We ran GGA-PBEsol on the platinum titanium silicide Pt4TiSi3 (Pm) (-1.6% isotropic strain within the (010) plane) and found that its unit-cell parameter a is 5.655 Å, its length of lattice vector b is 3.768 Å, its cell parameter along the c axis is 5.750 Å, its density is 12.40 g/cm3, its average nearest-neighbor distance ⟨dNN⟩ is 2.415 Å and its shortest Pt–X distance (X in the first shell) is 2.358 Å.

Experiment gives Sn (I4/mmm) a = 3.182, c = 5.831 Å (diffraction). Experiment gives Sn (phase not stated) a density of 7.3 g/cm³ (293 K, higher of two allotrope values). We ran GGA-PBEsol on bct Sn (I4/mmm) and found that its unit-cell parameter a is 3.877 Å, its cell parameter along the c axis is 3.483 Å, its density is 7.530 g/cm3 and its average nearest-neighbor distance ⟨dNN⟩ is 3.248 Å.

We ran GGA-PBEsol on an atomically thin sheet of TaSnSe2S2 (remark: doubtful) and found that its E_vac − EF is 5.25 eV.

As measured, unstrained Cu3Se2 (P-421m) has a volume of 17.54 Å³/atom (diffraction). When the copper selenide Cu3Se2 (Cmm2) (-2.4% isotropic strain within the (001) plane) is calculated with vdW-DF-C09, the volume per atom is 17.1 A^3/atom.

When ordered Hf0.5Zr0.5O2 (P-4m2) (+1.6% strain along the [110] axis, no transverse cell relaxation) is calculated with HSE06@PBE, the calculated smallest direct gap is 6.228 eV.

We ran PET-OMAD-S (machine-learned potential) on intermetallic ZrTaMn (Imma) (-1% isotropic strain within the (010) plane) and found that its volume per atom is 16.5 A^3/atom.

When YLaSb2Te2 (P4mm) is calculated with r²SCAN, the calculated band-gap energy is 0.00 eV.

When CuAlSSe (Cc) is calculated with GGA-PBEsol, the directional harmonic mean hole mass ⟨1/mh*⟩⁻¹ is 0.447 m_0.

When the ruthenium iron carbide RuFe3C4 (R3) (-1.5% isotropic strain within the (11-20) plane) is calculated with AM05 (remark: doubtful: it includes the strain energy of another functional's geometry), the strain-induced change in total energy is 6.697 meV/atom.

In the lab, La2Co2O3Se2 (I4/mmm) shows a volume of 16.95 Å³/atom (diffraction). We ran GGA-PBE on La2Co2O3Se2 (I4/mmm) (FM state) and found that its volume per atom is 17.2 A^3/atom.

We ran MACE-MPA-0+D3(BJ) (machine-learned potential) on SnZn5S6 (P3m1) and found that its volume per atom is 21.0 A^3/atom.

We ran r²SCAN on ordered Mg0.25Zn0.75O (P3m1) (+3% isotropic strain within the (0001) plane) and found that its conduction-band effective mass is 0.23 m_0.

When t-Te (+3.6% strain along the [0001] axis, no transverse cell relaxation) is calculated with PBE+D3(BJ), the average nearest-neighbor distance ⟨dNN⟩ is 2.920 Å, the shortest Te–X distance (X in the first shell) is 2.920 Å and the d_max from Te to its first coordination shell is 2.920 Å.

We ran PET-OMat-S (machine-learned potential) on ZrTi3O8 (C222) (-1.2% biaxial strain in the (100) plane) and found that its strain-induced change in total energy is 2.218 meV/atom and its mean in-plane normal stress in the tension-positive convention is -2.398 GPa.

We ran GGA-PBEsol on Ca2H3PO6 (P-62m) (remark: doubtful) and found that its directional harmonic mean hole mass ⟨1/mh*⟩⁻¹ is 1.316 m_0.

When WGeSi (Cm) (-4.5% strain applied along the [010] axis) is calculated with SevenNet-l3i5 (machine-learned potential), the strain-induced change in total energy is 12.27 meV/atom and the uniaxial tensile stress (negative in compression) is -5.859 GPa.

When HgPbSTe (R3m) is calculated with DFT-LDA, the θD from the mean sound velocity is 165.0 K.

When In3AlP2Sb2 (R3m) is calculated with GGA-PBE, the volume per atom is 29.9 A^3/atom.

We ran GGA-PBEsol on CdZnSn2O6 (R3) (+1% biaxial strain in the (0001) plane, other dimensions held) and found that its average nearest-neighbor distance ⟨dNN⟩ is 2.078 Å, its shortest O–X distance (X in the first shell) is 2.056 Å and its d_max from O to its first coordination shell is 2.328 Å.

When the sodium silver chloride Na2Ag3Cl5 (C2/m) (under biaxial strain of -3% in the (100) plane, other dimensions fixed) is calculated with GGA-PBEsol, the calculated band-gap energy is 1.60 eV.

We ran GGA-PBE on AuCu3-type YTl3 (Pm-3m) and found that its Voigt-Reuss-Hill Poisson ratio ν_VRH is 0.348, its polycrystalline P-wave velocity is 2.517 km/s, its polycrystalline shear wave velocity is 1.215 km/s and its θD from the mean sound velocity is 135.1 K.

We ran GFN1-xTB (tight binding) on Ge9Si2C5 (Pm) (pressure: 4 GPa) and found that its DOS near EF (about ±0.4 eV) is 0.219 states/eV per atom.

In experiments on unstrained Si3N4 (P63/m), the volume is 10.39 Å³/atom (150 K, diffraction). We ran MACE-MPA-0 (machine-learned potential) on beta-Si3N4 (P63/m) (+2.4% uniaxial strain along [0001]) and found that its volume per atom is 10.7 A^3/atom.

We ran MACE-MPA-0 (machine-learned potential) on HfSnSi2O8 (Immm) and found that its volume per atom is 10.2 A^3/atom.